Calculated properties

* hexagonal Zr2SnC (P63/mmc), on the lattice of Zr2GeC: DFT-PBEsol Young's modulus (Hill average) 283.8 GPa, elastic constant C11 316.2 GPa, elastic constant C12 128.0 GPa, elastic constant C13 158.2 GPa, elastic constant C33 366.5 GPa, elastic constant C44 146.6 GPa [lab value: unstrained Zr2SnC (P63/mmc): Young's modulus 178 GPa]
* tetragonal CsNaTlPO4 (I-4): DFT-PBEsol electron effective mass 1.93 m_e
* orthorhombic SnO2 (Pnma): hybrid DFT (HSE06) calculated smallest direct gap 2.825 eV [lab value: SnO2 (P42/mnm): band gap 3.6 eV (300 K, optical)]
* rhombohedral C3H12GaN (R3m), at 2 GPa: r2SCAN+D3(BJ) calculated band gap 5.89 eV
* orthorhombic ZrCoNiZn (F222), -3% biaxial strain in the (110) plane: MS0 calculated band gap 0.00 eV
* Ti4NbW3Cu4 (Pmm2): hybrid DFT (HSE06) calculated band gap 0.00 eV
* tetragonal La2Cu2S5 (P42/m): HSEsol density of states within about 0.4 eV of the Fermi level 0.256 states/eV per atom
* orthorhombic SnGe (Amm2), -1% uniaxial strain along [100]: DFT (r2SCAN) lattice constant a 5.490 Å, lattice constant b 10.70 Å, lattice constant c 6.301 Å, density 6.867 g/cm³, mean distance to the nearest neighbour 2.731 Å, shortest distance from Sn to its first shell of neighbours 2.755 Å